Ba₃In₂P₄ (C2/c, No. 15), start: r²SCAN / GW (G0W0 from r2SCAN) / theoretical band gap: 1.96 eV
Cl₆Cs₂Hf (P3̄m1, No. 164) / HSEsol / theoretical band gap: 5.51 eV; vs measured: Cl6Cs2Hf (Fm-3m): optical gap = 5.6 eV (powder, photoluminescence excitation maximum of the intrinsic 375 nm emission)
BaFe₂OSe₂ (Pmmn, No. 59) / hybrid DFT (HSE06) / theoretical band gap: 2.95 eV
Cs₂F₆GaLi (P3̄m1, No. 164) / PBE0 / theoretical band gap: 9.40 eV
hexagonal F₆GeK₂ (P6₃mc, No. 186) / DD-r2SCANH with spin-orbit coupling / theoretical band gap: 13.24 eV
CoLuSi₃ (Cmmm, No. 65) / DFT (r2SCAN) / theoretical band gap: 0.00 eV
demicheleite-(I) (BiIS) (Pnma, No. 62) / r2SCAN+D4 / theoretical band gap: 2.13 eV; vs measured: optical gap = 1.64 eV (optical absorption)
Cs2Co2Se2Cl (I4/mmm) / r2SCAN+rVV10 / theoretical band gap: 0.00 eV
AsF₄Li₇ (P4/mmm, No. 123) / hybrid DFT (HSE06) / theoretical band gap: 2.58 eV
LuScCm₂O₆ (P2₁/c, No. 14) / hybrid DFT (HSE06) / theoretical band gap: 5.75 eV
CoCuF₆ (P2₁/c, No. 14) / r2SCAN+U / theoretical band gap: 1.76 eV
Cs₄Pb₄Pd (I4̄, No. 82), start: r²SCAN / GW (G0W0 from r2SCAN) / theoretical band gap: 0.63 eV
O₃SiSr (P2₁2₁2₁, No. 19) / DD-r2SCANH with spin-orbit coupling / theoretical band gap: 8.59 eV
monoclinic NaS₂Sb (C2/c, No. 15) / HSE06 with spin-orbit coupling / theoretical band gap: 1.35 eV; vs measured: optical gap = 1.73 eV (at room temperature, by diffuse reflectance, on a powder)
NbBeB (P-6m2) / DFT (r2SCAN) / theoretical band gap: 0.00 eV
CoCs₃F₆ (Fm3̄m, No. 225) / hybrid DFT (HSE06) / theoretical band gap: 5.49 eV
BFNaO₄P (Cc, No. 9) / hybrid DFT (HSE06) / theoretical band gap: 7.82 eV
B₂KO₆V (Cc, No. 9) / hybrid DFT (HSE06) / theoretical band gap: 4.01 eV
K2MgGeO4 (I-4) / r2SCAN+U / theoretical band gap: 4.37 eV
Li2WO4 (R-3) / DD-r2SCANH with spin-orbit coupling / theoretical band gap: 9.10 eV; vs measured: optical gap = 4.1 eV (direct allowed Tauc fit, UV-Vis Kubelka-Munk Tauc plot)
CoRh₂Te₄ (Fd3̄m, No. 227) / DFT-PBE / theoretical band gap: 0.00 eV
BaCl₃Cs (I4/mcm, No. 140) / r2SCAN0 / theoretical band gap: 7.30 eV
Al₅Co₂ (P6₃/mmc, No. 194) / DFT (r2SCAN) / theoretical band gap: 0.00 eV
MnNiBi (P4/nmm) / r2SCAN+rVV10 / theoretical band gap: 0.00 eV